Computed values

Q: What does r2SCAN+rVV10 give for C15 KBi2?
A: The heat of formation is -0.4 eV per atom.

Q: What does r2SCAN meta-GGA give for ordered Hf0.5Zr0.5 [P-6m2, No. 187]?
A: The heat of formation is 0.0 eV per atom.

Q: What does HSE06+D3 give for zinc-blende GaP [F-43m]?
A: The heat of formation is -0.5 eV per atom.
In the lab, it shows a formation enthalpy of -103.2 kJ/mol (298 K, tin solution calorimetry).

Task: estimate the r2SCAN+rVV10 result for TbPdIn [P-62m, No. 189].
Answer: heat of formation -0.9 eV per atom

Task: estimate the r2SCAN meta-GGA result for UCoNi [Imma, No. 74].
Answer: heat of formation -0.1 eV per atom

Q: What does r2SCAN+U+rVV10 give for Mn2CrSbO6 [R3, No. 146]?
A: The heat of formation is -2.0 eV per atom.

Task: estimate the r2SCAN+U+rVV10 result for Fe9O10 [P-1, No. 2].
Answer: heat of formation -1.5 eV per atom

Q: What does r2SCAN meta-GGA give for Mn5ZnGa4 [P4/mmm, No. 123]?
A: The heat of formation is -0.2 eV per atom.

Task: estimate the r2SCAN meta-GGA result for Fe7Al3 [R-3m, No. 166].
Answer: heat of formation -0.1 eV per atom

Q: What does r2SCAN+rVV10 give for K2Ag2SnSe4 [P2/c, No. 13]?
A: The heat of formation is -0.7 eV per atom.

Q: What does r2SCAN meta-GGA give for Hf5ZrN6 [C2/m, No. 12]?
A: The heat of formation is -1.9 eV per atom.

Q: What does HSE06 hybrid DFT give for HfMoN2 [P6_3/mmc, No. 194]?
A: The heat of formation is -0.7 eV per atom.

Q: What does r2SCAN meta-GGA give for CaNiGa2 [Cmcm, No. 63]?
A: The heat of formation is -0.5 eV per atom.

Task: estimate the HSE06 hybrid DFT result for PdAl15W8O48 [C2, No. 5].
Answer: heat of formation -2.5 eV per atom

Task: estimate the r2SCAN+U result for CdNiFe4O8 [R3m, No. 160].
Answer: heat of formation -1.6 eV per atom

Task: estimate the r2SCAN meta-GGA result for TbPO4 [P21/c].
Answer: heat of formation -3.3 eV per atom
Measurements on TbPO4 (I41/amd) find a formation enthalpy of -1969 kJ/mol (powder, 298.15 K, oxide-melt solution calorimetry).

Q: What does HSE06 hybrid DFT give for BaGa2SiS6 [P1, No. 1]?
A: The heat of formation is -1.2 eV per atom.

Q: What does r2SCAN meta-GGA give for 10H-ZnS [P63mc]?
A: The heat of formation is -1.0 eV per atom.
Experiment gives ZnS (zinc blende, F-43m) a formation enthalpy of -203 kJ/mol (298 K).

Q: What does r2SCAN meta-GGA give for CaMgGeO4 [Pnma, No. 62]?
A: The heat of formation is -2.7 eV per atom.

Task: estimate the r2SCAN+rVV10 result for Ag2InBS4 [I-4, No. 82].
Answer: heat of formation -0.4 eV per atom

Q: What does r2SCAN meta-GGA give for scandium disilicide [Cmcm, No. 63]?
A: The heat of formation is -0.5 eV per atom.

Task: estimate the r2SCAN meta-GGA result for Y2Ni2Cu15 [C2/m].
Answer: heat of formation -0.1 eV per atom

Q: What does r2SCAN meta-GGA give for Hf15SiO32 [Im-3m]?
A: The heat of formation is -3.6 eV per atom.

Task: estimate the r2SCAN+rVV10 result for ordered AgGaSe1.5S0.5 [C2, No. 5].
Answer: heat of formation -0.5 eV per atom

Q: What does r2SCANh give for Pb2SbI [R-3m]?
A: The heat of formation is -0.4 eV per atom.

Q: What does HSE06 hybrid DFT give for Ca7SnV8O16 [C2]?
A: The heat of formation is -2.6 eV per atom.

Task: estimate the HSE06 hybrid DFT result for La8Sc7CrO24 [P-1].
Answer: heat of formation -3.6 eV per atom

Q: What does r2SCAN meta-GGA give for PrThCo4 [Pmmm, No. 47]?
A: The heat of formation is 0.0 eV per atom.

Task: estimate the r2SCAN+rVV10 result for Li4MgSb2 [R3m, No. 160].
Answer: heat of formation -0.7 eV per atom

Task: estimate the r2SCAN+rVV10 result for Mg2CdSe3 [Cc, No. 9].
Answer: heat of formation -1.2 eV per atom

Task: estimate the r2SCAN meta-GGA result for Y4CuTe3 [Cmcm, No. 63].
Answer: heat of formation -1.2 eV per atom

Task: estimate the r2SCAN meta-GGA result for RhAl2 [Fm-3m, No. 225].
Answer: heat of formation -0.7 eV per atom